First-principles data

## Na10Pt3Au7 (R-3m)
r²SCAN results
computed band gap E_g: 0.00 eV

## O₅V₂ (Fdd2, No. 43)
HSE06 results
computed band gap E_g: 4.25 eV
measured: O5V2 (orthorhombic Pmmn): optical gap = 2.08 eV (powder, 300 K, UV-vis diffuse reflectance)

## LiSrAlF6 (P-31c)
HSE06 results
computed band gap E_g: 9.84 eV
measured: optical gap = 10.4 eV (optical absorption edge)

## RbMgCoF6 (Imma)
r²SCAN results
computed band gap E_g: 1.74 eV

## Ca12Ni2Pb3 (I4/mmm)
r²SCAN results
computed band gap E_g: 0.00 eV

## FLi₃Te (Pm3̄m, No. 221)
r²SCAN+rVV10 results
computed band gap E_g: 3.31 eV

## BaSb₂Zn (P4/nmm, No. 129)
r²SCAN results
computed band gap E_g: 0.00 eV

## CaN₃Re (C2/c, No. 15)
HSE06 results
computed band gap E_g: 2.84 eV

## B₂Co₃O₆ (R3c, No. 161)
r²SCAN results
computed band gap E_g: 1.98 eV

## C₂Cl₅Eu₂La₂ (Immm, No. 71)
r²SCAN+rVV10 results
computed band gap E_g: 0.00 eV

## BIr₆Ti₂ (Fm3̄m, No. 225)
PBE results
computed band gap E_g: 0.00 eV

## AlB3O6 (C2221)
PBE results
computed band gap E_g: 5.63 eV

## NaAgC2 (P4/mmm)
HSE06 results
computed band gap E_g: 1.79 eV

## HBO2 (Cc)
PBE0 results
computed band gap E_g: 9.39 eV

## AlAuHf (P6̄m2, No. 187)
r²SCAN results
computed band gap E_g: 0.00 eV

## Ga₃In (Pmn2₁, No. 31)
r²SCAN results
computed band gap E_g: 0.00 eV